Computed values

As measured, Al0.40Ga0.60As (alloy, F-43m) has a band gap of 1.92 eV (film, 296 K, band-edge photoluminescence peak energy, composition by AES). According to HSE06, Ga3Al2As5 (I-4m2) (on the lattice of Ga3Al2P5) has a calculated min. direct gap of 2.026 eV.

According to PBEsol, Se2TeY2 (P-3m1, trigonal) has a lowest q = 0 optical phonon frequency ν_opt (minus sign if imaginary) of 76.89 1/cm, a direction-averaged optical dielectric constant of 9.217 and a n_avg (long-wavelength limit, mean over directions) of 3.036.

According to HSEsol, Al3NAs2 (I-4m2) (at 8 GPa) has a calculated min. direct gap of 1.164 eV.

At the rev-vdW-DF2 level, BrIOSr2 (Ima2, orthorhombic) (biaxially strained by +1.5% in the (100) plane) shows a volume of 30.1 Å3/atom.

According to r2SCAN+D3(BJ), ordered ZrTe1.75Se0.25 (P3m1, trigonal) has a mass per unit volume of 6.107 g/cm3, an avg. NN distance rNN of 2.829 Å, a lattice parameter a of 7.913 Å, a c of 6.705 Å, a mean Te–neighbor distance (3 nearest neighbors) of 2.902 Å and a mean Se–neighbor distance (3 nearest neighbors) of 2.689 Å.

According to WC, ordered Ba0.75Ca0.25 (P4/mmm, tetragonal) (cell parameters taken from Ba3Sr) (remark: doubtful: the average over energy may be far from the value at the Fermi level itself, and can even change the other way) has a D(E) averaged from about 0.2 eV below to about 0.2 eV above EF of 1.111 states/eV per atom.

At the PBEsol level, Au8TaTi (Cmmm, orthorhombic) (remark: without LO-TO splitting) shows a highest-frequency Γ mode without LO–TO splitting of 249 1/cm.

At the MACE-MPA-0 (machine-learned potential) level, In2MgSSeTe2 (P1, triclinic) shows a Voigt–Reuss–Hill shear modulus of 13.23 GPa, a Young's modulus E in the Hill approximation of 34.06 GPa, a highest phonon frequency at q = 0 for the cell used in the calculation of 281.6 1/cm, a Poisson's ratio νH in the Hill approximation of 0.287, a longitudinal sound speed in the polycrystalline material of 3.138 km/s and a polycrystalline transverse sound velocity of 1.715 km/s.

At the PET-OMat-S (machine-learned potential) level, Al3Ga4N7 (R3m, rhombohedral) shows a Voigt–Reuss–Hill shear modulus of 153.9 GPa, a Young's modulus E in the Hill approximation of 372.4 GPa, a single-crystal elastic constant C11 of 472.2 GPa, a single-crystal elastic constant C12 of 108.6 GPa, a single-crystal elastic constant C13 of 60.67 GPa and a single-crystal elastic constant C33 of 518.9 GPa.

At the PBEsol level, Ge2MoTi3 (P4/mmm, tetragonal) shows a D(E) averaged from about 0.2 eV below to about 0.2 eV above EF of 0.781 states/eV per atom, a free-carrier plasma energy averaged over all directions of 3.314 eV, an in-plane Drude plasma frequency of 2.891 eV, an intraband plasma energy for polarisation parallel to the c axis of 4.030 eV, a ρ0λ averaged over transport directions of 15.62 10⁻¹⁶ Ω m² and a basal-plane ρλ of 18.11 10⁻¹⁶ Ω m².

According to HSE06, GePtTi (P-62m, hexagonal) has a calculated energy gap of 0.00 eV.

According to PBEsol, VMo2 (I4/mmm) has a volume of 14.5 Å3/atom.

At the MS2 level, ordered Ti0.5Hf0.5Ga3 (P4/mmm, tetragonal) (remark: doubtful) shows a D(E) averaged from about 0.2 eV below to about 0.2 eV above EF of 0.498 states/eV per atom.

According to PET-OMat-S (machine-learned potential), HfTi2Ag3 (P4/mmm) has a single-crystal elastic constant C44 of 65.73 GPa, a Poisson's ratio νH in the Hill approximation of 0.346, a longitudinal sound speed in the polycrystalline material of 4.062 km/s, a polycrystalline transverse sound velocity of 1.970 km/s and a Debye temperature ΘD from the average sound velocity of 251.2 K.

Measurements on O2Zr (Pca21) find a = 5.26, b = 5.068, c = 5.077 Å (diffraction, on the paper's own axes). Measurements on O2Zr (baddeleyite, P21/c) find a density of 5.89 g/cm³. At the r²SCAN level, ferroelectric orthorhombic O2Zr shows a lattice parameter a of 5.287 Å, a unit cell dimension b of 5.073 Å, a c of 5.098 Å, a mass per unit volume of 5.986 g/cm3, an avg. NN distance rNN of 2.068 Å and a d_min(Zr–first shell) of 2.038 Å.

According to HSE12s, Al3Co4Fe (P4/mmm, tetragonal) (remark: doubtful) has a volume of 13.1 Å3/atom.

According to vdW-DF2, Fe2Ga3Ti3 (P-62m, hexagonal) (remark: doubtful: it includes the strain energy of another functional's geometry) has an E_form of -0.16 eV per atom.

According to PBEsol, CGe5Sn2 (Cmm2, orthorhombic) has an E_form of 0.35 eV per atom.

At the GAM level, CoHfNiSi2 (I-4m2, tetragonal) shows an E_form of -0.90 eV per atom.

At the PBEsol level, CaMgTe2 (R-3m, rhombohedral) shows an electron effective mass of 0.33 m₀.

At the PBEsol on HSE06 bands + SOC level, N2SiZn (R3m, rhombohedral) (at 10 GPa) (remark: doubtful) shows a μh along c at 300 K of 14.77 cm2/V·s.

According to PBEsol, Ti3Co2Cu (P4/mmm) has a volume of 13.1 Å3/atom.

At the LDA level, Cu2MgO5Zn2 (R3m, rhombohedral) shows a D(E) averaged from about 0.2 eV below to about 0.2 eV above EF of 0.597 states/eV per atom.

At the r²SCAN level, Rb2CaMgSb2 (P-4m2) shows a volume of 37.4 Å3/atom.